Computed values

Formula  Space group  Case  Theory  Calculated min. direct gap [eV]  measured
rutile SnO2  #136  Pnnm starting model  BLYP  0.358  band gap 3.6 eV (300 K, optical)